1. bcc tantalum metal, +4.5% (110) biaxial strain: DFT-PBEsol volume per atom 18.4 Å³ per atom; vs lab value: unstrained Ta (Im-3m): volume 18.06 Å³/atom (diffraction)
2. monoclinic Ni2Bi3Sb [P21, monoclinic]: DFT-PBE volume per atom 23.0 Å³ per atom
3. hexagonal TaMo3Se8 [P-6m2, hexagonal], +1.6% (0001) biaxial strain: PBE+D3(BJ) volume per atom 20.7 Å³ per atom
4. monoclinic Ge5Si3 [Cm, monoclinic]: PET-MAD-S 1.6 (machine-learned potential) volume per atom 21.8 Å³ per atom
5. cubic CdFeCr4S8 [F-43m, cubic]: DFT-PBE (remark: not the ground state) volume per atom 18.9 Å³ per atom
6. monoclinic Sn3Si5 [Pm, monoclinic]: DFT-PBE volume per atom 25.8 Å³ per atom
7. cubic La2Zn3Sb4 [P-43m, cubic], under an applied pressure of 1 GPa: DFT-PBEsol volume per atom 34.6 Å³ per atom
8. tetragonal NaCu4S3 [P4/mmm, tetragonal]: DFT-PBEsol volume per atom 15.8 Å³ per atom
9. SnBi2S2Te2 [I-4m2]: PET-MAD-S 1.6 (machine-learned potential) volume per atom 29.8 Å³ per atom
10. trigonal CdZn3S4 [P3m1, trigonal]: DFT-PBEsol volume per atom 20.6 Å³ per atom
11. rhombohedral MgZnO2 [R3m, rhombohedral]: MACE-MPA-0 (machine-learned potential) volume per atom 12.3 Å³ per atom
12. ZnSnO2 [Imma], at 6 GPa: DFT-PBEsol volume per atom 14.5 Å³ per atom
13. LaPd5 [P6/mmm]: MACE-MPA-0 (machine-learned potential) volume per atom 19.1 Å³ per atom; vs lab value: volume 17.97 Å³/atom (diffraction)
14. WMoS2Se2 [P-6m2]: GFN1-xTB (tight binding) (remark: doubtful: it relaxed to a cell whose proportions differ from the given one's by over 8%) volume per atom 18.2 Å³ per atom
15. Sn4Si4C5Ge3 [P3m1], at 1.5 GPa: DFT (LDA) volume per atom 16.1 Å³ per atom
16. tetragonal CdSnSSe [P4/mmm, tetragonal]: SevenNet-0 (machine-learned potential) volume per atom 24.3 Å³ per atom